DFT results

Q: What does PET-MAD-S 1.6 (machine-learned potential) give for Nb3O8W [Cmmm] (external pressure of 6 GPa)?
A: The mean atomic volume is 11.3 Å³ per atom.

Task: estimate the PBEsol result for ScInAlN3 [Cm] (-3.6% biaxial strain in the (001) plane).
Answer: E_strained − E_unstrained 31.29 meV atom⁻¹ and mean in-plane stress σ_∥ (positive = tensile) -7.211 GPa

Task: estimate the PBEsol result for a sheet of GeSc2Te4.
Answer: calculated direct band gap 1.111 eV

When NiO6Sr2Te (C2/m) is measured, the density is 6.15 g/cm³ (monoclinic distorted perovskite, X-ray density, X-ray diffraction) and a = 9.663 Å (292 K, powder XRD, on the paper's own axes).
Task: estimate the PBEsol result for double perovskite NiO6Sr2Te [C2/m].
Answer: density ρ 6.216 g/cc, mean nearest-neighbour distance 2.055 Å, lattice parameter along the a axis 9.625 Å, lattice parameter b 5.545 Å, c-axis length 5.637 Å and angle β between the conventional lattice vectors a and c 125.7 deg

Task: estimate the PBE result for W5MoN6 [P-6m2] (+0.5% biaxial strain in the (0001) plane).
Answer: DOS within ~0.4 eV of E_F 0.545 states/eV per atom, E_strained − E_unstrained 0.923 meV atom⁻¹ and mean in-plane stress σ_∥ (positive = tensile) 3.199 GPa

Task: estimate the PBEsol result for SeZr [Fm-3m] (same cell size and shape as TbSe).
Answer: mean nearest-neighbour distance 2.870 Å and average of the 6 shortest interatomic distances from the Zr site 2.870 Å

Q: What does PET-OMAD-S (machine-learned potential) give for SeTe6Zn7 [R-3m]?
A: The compression modulus is 63 GPa.

Experiment gives Cu3Pt (Pm-3m) a formation enthalpy of -43.19 kJ/mol, or -0.1119 eV/atom (powder, direct synthesis calorimetry).
Task: estimate the PBE result for Cu3Pt [Pmmm].
Answer: ΔE_f -0.10 eV/atom

Q: What does PBE+D3(BJ) give for GaInSeTe [P-6m2] (uniaxially strained by +3.6% along [11-20])?
A: The E_strained − E_unstrained is 5.981 meV atom⁻¹ and the σ (uniaxial, tension positive) is 1.839 GPa.

Task: estimate the optB88-vdW result for InAlAsCl [R3m].
Answer: reciprocal of the direction-averaged inverse hole effective mass 0.831 m_e

Task: estimate the SevenNet-0 (machine-learned potential) result for B3Ba3CdF3Mg2O9 [R3].
Answer: elastic stiffness constant C44 23.20 GPa, Poisson's ratio (Hill) 0.350, longitudinal wave velocity of the polycrystalline aggregate 4.967 km s⁻¹, transverse elastic wave velocity in the polycrystal 2.383 km s⁻¹ and θ_D from the mean sound velocity 327.0 K

Task: estimate the PBEsol+D3(BJ) result for CaP2Zn2 [P-3m1] (uniaxially strained by -1% along [0001]).
Answer: E_strained − E_unstrained 0.791 meV atom⁻¹ and σ (uniaxial, tension positive) -1.249 GPa